DFT results

| Formula | Space group | Case | Method | Remark | Result | experiment |
|---|---|---|---|---|---|---|
| VH4O2Cl2 | C2/m | Br substituting for Cl, 1 in 10 | DFT (r2SCAN) | not the ground state | a 7.290 Å; lattice parameter b 8.814 Å; lattice constant c 3.647 Å; average bond length at the dopant site (2 nearest neighbors) 2.288 Å; change in cell volume per atom 1.521 % | - |
| L10 VIr | P4/mmm | Pt substituting for V, 1 in 16 | DFT (r2SCAN) | - | a 2.736 Å; lattice constant c 3.666 Å; average bond length at the dopant site (12 nearest neighbors) 2.693 Å; change in cell volume per atom 0.559 % | - |
| monoclinic BaInGa2Ge | C2, no. 5 | silicon substituting for germanium, 1 in 5 | DFT (r2SCAN) | - | a 6.799 Å; lattice parameter b 10.56 Å; lattice constant c 4.772 Å; average bond length at the dopant site (5 nearest neighbors) 2.698 Å; change in cell volume per atom -0.625 % | - |
| rhombohedral Pd2Te3 | R-3c, no. 167 | - | DFT (PBEsol) | - | a 7.126 Å; lattice constant c 16.15 Å; density 8.355 g/cm3; mean distance to the closest neighbouring atom 2.694 Å; shortest nearest-neighbor distance 2.694 Å | - |
| tetragonal Hf3Si2 | P4/mbm, no. 127 | - | DFT (r2SCAN) | - | a 6.999 Å; lattice constant c 3.661 Å | a = 6.988, c = 3.675 Å (X-ray diffraction) |
| tetragonal Fr5CuO2Po | P4/mmm, no. 123 | antimony substituting for polonium, 1 in 4 | DFT (r2SCAN) | - | a 6.143 Å; lattice constant c 9.764 Å; average bond length at the dopant site (12 nearest neighbors) 4.138 Å; change in cell volume per atom 0.260 % | - |
| delafossite CuInO2 | - | - | DFT (r2SCAN) | - | a 3.312 Å; lattice constant c 17.38 Å | a = 3.292, c = 17.388 Å (delafossite) |
| tetragonal SrMg2InGe | I4mm, no. 107 | calcium substituting for magnesium, 1 in 10 | DFT (r2SCAN) | - | a 4.611 Å; lattice constant c 12.33 Å; average bond length at the dopant site (8 nearest neighbors) 3.136 Å; change in cell volume per atom 2.796 % | - |
| HfW3N2 | P4mm | Bi substituting for W (site 3 of 3), 16.7% Bi | DFT (r2SCAN) | - | a 3.208 Å; lattice constant c 7.905 Å; change in cell volume per atom 7.857 % | - |
| cubic La3Au3Bi4 | I-43d, no. 220 | nickel substituting for gold, 1 in 12 | DFT (r2SCAN) | - | a 10.36 Å; average bond length at the dopant site (8 nearest neighbors) 2.923 Å; change in cell volume per atom -0.945 % | - |
| AlB2-type ScB2 | P6/mmm, no. 191 | - | DFT (r2SCAN) | - | a 3.142 Å; lattice constant c 3.527 Å | a = 3.146, c = 3.518 Å (hexagonal) |
| ferroelectric LiNbO3 | R3c | Se substituting for Li, 1 in 8 | DFT (r2SCAN) | - | a 5.219 Å; lattice constant c 13.78 Å; average bond length at the dopant site (6 nearest neighbors) 2.444 Å; change in cell volume per atom 2.458 % | - |
| monoclinic MnPd10 | C2/m, no. 12 | - | DFT (PBEsol) | - | a 13.94 Å; lattice parameter b 3.866 Å; lattice constant c 6.116 Å; density 11.69 g/cm3; mean distance to the closest neighbouring atom 2.705 Å; conventional unit-cell parameter β 105.3 deg | - |
| Hf3Zr2N5 | I4/mmm | O substituting for N (next to 1 Hf and 5 Zr), 1 in 25 | DFT (r2SCAN) | - | a 3.217 Å; lattice constant c 22.77 Å; average bond length at the dopant site (6 nearest neighbors) 2.342 Å; change in cell volume per atom 0.032 % | - |
| MgCdTe2 | C2/m | - | DFT (r2SCAN) | - | a 14.13 Å; lattice parameter b 4.253 Å; lattice constant c 7.385 Å; density 5.954 g/cm3; mean distance to the closest neighbouring atom 3.001 Å; conventional unit-cell parameter β 99.97 deg | - |
| Sr4IrO6 | R-3c | Mn substituting for Ir, 1 in 4 | DFT (r2SCAN) | - | a 9.720 Å; lattice constant c 11.85 Å; average bond length at the dopant site (6 nearest neighbors) 1.958 Å; change in cell volume per atom -0.619 % | - |